Within LDA, tetragonal CrFeSe2 (P-4m2, No. 115) (remark: not the ground state) is found to have a net magnetic moment of 0.64 μB/atom.
PbSi3Ge4 (R3m) was studied in PBEsol, where its lowest optical phonon at the zone centre (negative if imaginary) equals 30.97 cm⁻¹.
monoclinic La3HF2Cl6 (Cm, No. 8) was studied in SevenNet-l3i5+D3(BJ) (machine-learned potential), where its volume equals 22.8 Å³/atom.
Ba2ZrPdO6 (Fm-3m) was studied in PBEsol+DMFT, where its largest lasting moment of a d shell in the paramagnet equals 0.020 μB and its largest instantaneous moment of a d shell equals 1.102 μB.
Within GW (G0W0@PBEsol), trigonal B3PAsSb (P3m1, No. 156) is found to have a calculated smallest direct gap of 2.142 eV.
rhombohedral K3ScCl6 (R-3, No. 148) was studied in PBEsol, where its bulk modulus equals 17 GPa.
Within r2SCAN, tetragonal MgCdTe2 (P-4m2, No. 115) (P = 0.5 GPa) (remark: without LO-TO splitting) is found to have a highest zone-center phonon frequency of 261 cm-1.
Within HSE06, trigonal Ge7Si9 (P3m1, No. 156) is found to have a calculated smallest direct gap of 1.203 eV.
Within PBEsol, orthorhombic Ti3Ru4Cu (Pmmm, No. 47) is found to have a volume of 13.7 Å³/atom.
Within r2SCAN, monoclinic Ca2HfZrSbP3 (Pm, No. 6) (P = 2 GPa) (remark: without LO-TO splitting) is found to have a highest zone-center phonon frequency of 325 cm-1.
Within mBEEF, rhombohedral Ta2Mo3Ni (R-3m, No. 166) is found to have a density of states within about 0.2 eV of the Fermi level of 1.207 states/eV per atom.
orthorhombic AgCNSe (Pnnm, No. 58) (fixed AgCNS cell) was studied in WC, where its calculated band gap equals 2.07 eV.
orthorhombic IrAl3 (Cmcm, No. 63) was studied in r2SCAN, where its electron-phonon coupling constant λ equals 0.233 and its electrons' mean free path at 300 K equals 15.56 nm.
hexagonal SnZnSe2 (P63mc, No. 186) was studied in SevenNet-0 (machine-learned potential) (remark: doubtful: it includes the strain energy of another functional's geometry), where its formation energy equals -0.43 eV/atom.
Within PET-OMat-S+D3(BJ) (machine-learned potential), tetragonal AuAlS2 (I-42d, No. 122) is found to have a formation energy of -0.66 eV/atom.
trigonal BaTa2O6 (P-31m, No. 162) was studied in N12-SX, where its calculated band gap equals 6.08 eV. Measurements on BaTa2O6 (orthorhombic) find a band gap of 4.1 eV.
tetragonal CsKTl2Pb2 (P4mm, No. 99) was studied in HSE06, where its formation energy equals -0.16 eV/atom.
Within PBEsol, orthorhombic LaNiPdAs2 (F222, No. 22) is found to have a volume of 17.9 Å³/atom.
monoclinic MgSn5Te6 (C2/m, No. 12) was studied in HSE06, where its calculated band gap equals 0.34 eV.
Within r2SCAN, orthorhombic Ir5Pt (Cmmm, No. 65) is found to have a volume of 14.4 Å³/atom.
Within r2SCAN, orthorhombic ZrHfN2 (Pmmn, No. 59) is found to have a density of 10.49 g/cm³, a mean distance to the nearest neighbour of 2.241 Å, a lattice constant a of 3.210 Å, a lattice constant b of 4.549 Å, a lattice constant c of 6.456 Å and a mean distance from the Hf site to its 6 nearest neighbours of 2.248 Å.
Within PBEsol, tetragonal HfSnO4 (I41/amd, No. 141) is found to have a highest zone-centre vibration of the computed cell of 835.4 cm⁻¹.
L12 TiNi3 was studied in SCAN, where its volume equals 11.2 Å³/atom. When TiNi3 (P63/mmc) is measured, the volume is 11.67 Å³/atom (diffraction).
Within PBEsol, rhombohedral YAuO2 (R-3m, No. 166) is found to have a volume of 16.2 Å³/atom.
FeB-type ZrGe was studied in HISS, where its density of states within about 0.2 eV of the Fermi level equals 0.171 states/eV per atom.
Within DD-RSH-CAM, orthorhombic perovskite LaScO3 (+2.4% strain along [010], no Poisson relaxation) is found to have a calculated smallest direct gap of 7.331 eV. In the lab, unstrained LaScO3 (Pnma) shows a band gap of 6.0 eV (onset of optical conductivity).
Within PET-OMat-S (machine-learned potential), Nb5VMo2 (C2) (-3% uniaxial strain along [100]) (remark: without LO-TO splitting) is found to have a highest zone-center phonon frequency of 249 cm-1.
Within r2SCAN+rVV10, Ta6PtAg (Pm-3) is found to have a calculated band gap of 0.00 eV.
hexagonal Lu4SnC2Bi (P-6m2, No. 187) (fixed Lu4SnC2Sb cell) was studied in PET-OMat-S (machine-learned potential) (remark: without LO-TO splitting), where its highest zone-center phonon frequency equals 480 cm-1.
antiperovskite Gd3AlC (ε_biax = -1.2% in the (001) plane) was studied in HSE06, where its density of states within about 0.2 eV of the Fermi level equals 0.296 states/eV per atom, its spin polarisation near the Fermi level equals -25.81 %, its largest spin moment on one atom equals 7.033 μB, its energy relative to the unstrained cell equals 4.179 meV/atom and its mean in-plane stress, positive in tension equals -2.354 GPa.
trigonal Ga3Al3P2Sb4 (P3m1, No. 156) (+1.5% axial strain in the [11-20] direction) was studied in r2SCAN, where its lattice constant a equals 4.178 Å, its lattice constant c equals 20.68 Å, its density equals 4.414 g/cm³, its mean distance to the nearest neighbour equals 2.515 Å, its shortest distance from Al to its first shell of neighbours equals 2.385 Å and its longest distance from Al to its first shell of neighbours equals 2.678 Å.
perovskite SrFeO3 was studied in LDA (VWN), where its density of states within about 0.2 eV of the Fermi level equals 0.230 states/eV per atom, its spin polarisation near the Fermi level equals -31.09 % and its largest spin moment on one atom equals 2.708 μB. Measurements on it find an ordered moment of 2.7 μB (cubic perovskite, for Fe, 77 K, stoichiometric, helical order).